r²SCAN run on Ga2Ag2Se3S [Fmm2] finished: cell volume per atom = 21.3 Å³/atom
GGA-PBEsol run on In3NiAg12 [P4/mmm] finished: cell volume per atom = 17.0 Å³/atom
GGA-PBEsol run on CdSnGe2As4 [P1] finished: cell volume per atom = 24.9 Å³/atom
r²SCAN run on Ni7Zr4Ge6 [Im-3m] finished: cell volume per atom = 14.5 Å³/atom
LDA run on CaBaF2 [R-3m] finished: cell volume per atom = 24.0 Å³/atom
MACE-MPA-0 (machine-learned potential) run on CuNi6Mn [P4/mmm] finished: cell volume per atom = 11.3 Å³/atom
EAM (force field) run on Ti3Ta2 [C2/m] finished: cell volume per atom = 17.9 Å³/atom
mBEEF run on RbFr3BrCl3 [Amm2] finished: cell volume per atom = 45.5 Å³/atom
GGA-PBEsol run on Fe4BaO7 [P63/m], ε_[1-100] = +0.75%, uniaxial (remark: not the ground state; doubtful) finished: cell volume per atom = 12.2 Å³/atom [lab value: unstrained Fe4BaO7 (P63/m): volume = 13.27 Å³/atom (diffraction)]
GGA-PBEsol run on AlGa6P6Sb [R3m] finished: cell volume per atom = 21.2 Å³/atom
r²SCAN run on Al5Co2Ta [I4/mmm] finished: cell volume per atom = 13.5 Å³/atom
GGA-PBEsol run on Ta2HfC [Cmcm] finished: cell volume per atom = 15.7 Å³/atom
PET-OMAD-S (machine-learned potential) run on BAlN2 [Pca21], -3% biaxial strain in the (001) plane finished: cell volume per atom = 7.5 Å³/atom
HSE run on K2CdSiTe4 [Fmm2], +2.25% biaxial strain in the (010) plane finished: cell volume per atom = 34.9 Å³/atom
rVV10 run on C14H8O2 [P21/c] finished: cell volume per atom = 9.8 Å³/atom [lab value: volume = 10.00 Å³/atom (296 K, diffraction)]
vdW-DF run on IrRu [P-3m1], biaxially strained by -3% in the (0001) plane finished: cell volume per atom = 14.1 Å³/atom
GGA-PBEsol run on Ag2AuSb4 [C2/m], -1% biaxial strain in the (001) plane finished: cell volume per atom = 24.1 Å³/atom
r²SCAN run on ZnMgO2 [Cm] finished: cell volume per atom = 11.8 Å³/atom
MS0 run on Al2Ir2FeMnTa2 [P-4m2] finished: cell volume per atom = 13.9 Å³/atom
HSE run on GaAlAg2Te4 [Pc] finished: cell volume per atom = 30.8 Å³/atom
rSCAN run on simple hexagonal Si [P6/mmm] finished: cell volume per atom = 14.9 Å³/atom [lab value: Si (Fd-3m): volume = 20.02 Å³/atom (298 K, diffraction)]
r²SCAN run on ZnAgCaSi2 [C2] finished: cell volume per atom = 18.4 Å³/atom
CHGNet 0.3.0+D3(BJ) (machine-learned potential) run on chalcopyrite InCuS2 [I-42d], at 6 GPa finished: cell volume per atom = 19.6 Å³/atom [lab value: InCuS2 (I-42d) at ambient pressure: volume = 21.04 Å³/atom (diffraction)]
GGA-PBEsol run on B2 AlIr, at 8 GPa finished: cell volume per atom = 13.0 Å³/atom
MACE-MPA-0+D3(BJ) (machine-learned potential) run on tetragonal CsAuBr3 perovskite [I4/mmm], -1.6% biaxial strain in the (001) plane finished: cell volume per atom = 33.7 Å³/atom
PET-MAD-S 1.6 (machine-learned potential) run on Zn2Cd4MgTe7 [Imm2], ε_[100] = +1%, uniaxial finished: cell volume per atom = 33.1 Å³/atom
GGA-PBEsol run on AlIr6Li5 [Immm] finished: cell volume per atom = 12.0 Å³/atom
r²SCAN run on Ni3FeSi2 [P-6m2] finished: cell volume per atom = 10.8 Å³/atom
SOGGA run on Sr3N2 [P-3m1] finished: cell volume per atom = 24.2 Å³/atom
GGA-PBEsol run on Zn3PdBa [Pm-3m] finished: cell volume per atom = 22.8 Å³/atom
rVV10 run on C6H2F4 [P21/c], at 4 GPa finished: cell volume per atom = 9.2 Å³/atom [lab value: C6H2F4 (P21/c) at ambient pressure: volume = 11.81 Å³/atom (173 K, diffraction)]
HISS run on MnZn3O4 [Pmmm] finished: cell volume per atom = 9.9 Å³/atom